DFT results

Formula; Symmetry; Case; Method; Compression modulus [GPa]; measured
In3Ag5O4; C2/m, monoclinic; -; MACE-MPA-0 (machine-learned potential); 37; -
RuNi2Si6; P-3m1; -; PET-OMat-S (machine-learned potential); 152; -
LiPSe2; Cc, monoclinic; -; PET-OMat-S (machine-learned potential); 17; -
GaInSb2; P3m1, trigonal; -; DFT-LDA; 50; -
Mg3ZnO4; Pm-3m; -; MACE-MPA-0 (machine-learned potential); 156; -
cubic BTO; -; under a pressure of 4 GPa, starting symmetry I4/mcm; r²SCAN; 199; BaTiO3 (cubic perovskite, Pm-3m) at ambient pressure: bulk modulus = 200 GPa
rhombohedral perovskite cesium germanium triiodide; -; -; PET-OMAD-S (machine-learned potential); 13; -
ZrHfN2; P-6m2, hexagonal; -; PET-OMat-S (machine-learned potential); 237; -
rock-salt barium telluride; Fm-3m, cubic; -; MACE-MPA-0 (machine-learned potential); 31; bulk modulus = 29.4 GPa
Sr2ZrRuO6; P4/mmm; -; SevenNet-0 (machine-learned potential); 150; -
ScInN2; R-3m, rhombohedral; -; GGA-PBE; 178; -
In2PAs; Cm, monoclinic; -; GGA-PBE; 54; -
Ta3NiSi4; Pm, monoclinic; -; PET-OMat-S (machine-learned potential); 176; -
Ag3In3SnSb; Pm; -; PET-OMAD-S (machine-learned potential); 58; -
VMnFe4; P63mc; -; SevenNet-0 (machine-learned potential); 156; -
Cd3ZnS3Se; R3m, rhombohedral; -; GGA-PBEsol; 63; -
Be; P63/mmc; -; GGA-PBEsol; 124; bulk modulus = 112 GPa (hcp, single crystal, ultrasonic)
Ti3InN4; Pm-3m, cubic; -; r²SCAN; 259; -
InGa4P2As3; R3m, rhombohedral; -; PET-MAD-S 1.6 (machine-learned potential); 66; -
Cs2IBr; P4/mmm, tetragonal; -; GGA-PBE; 11; -
calcium disilicide; P4_332, cubic; at the lattice parameters of SrSi2; PET-OMat-S (machine-learned potential); 43; -
NiZnSn2; P-3m1, trigonal; -; PET-OMat-S (machine-learned potential); 75; -
SbB2N3; Cmc21; -; SevenNet-l3i5 (machine-learned potential); 70; -
YGa3; Pm-3m, cubic; -; GGA-PBEsol; 77; -
fcc iridium; Fm-3m, cubic; -; GGA-PBEsol; 391; bulk modulus = 339 GPa (fcc, high-pressure powder XRD)
Hf3NbO8; P4/mmm, tetragonal; -; MACE-MPA-0 (machine-learned potential); 265; -
Ca2TiSnO6; P4/mmm, tetragonal; -; rigid-ion Morse (force field); 168; -
TaNbP2; C2, monoclinic; -; PET-MAD-S 1.6+D3(BJ) (machine-learned potential); 172; -
antifluorite lithium telluride; -; -; r2SCAN+D3(BJ); 28; -
zinc-blende InSb; F-43m; -; r²SCAN; 44; bulk modulus = 48.1 GPa (single crystal, 0 K, ultrasonic pulses)
InP; P-6m2; -; GFN1-xTB (tight binding); 87; InP (F-43m): bulk modulus = 72.5 GPa
Al; Fm-3m; -; SevenNet-l3i5 (machine-learned potential); 76; bulk modulus = 75 GPa (pure, soft)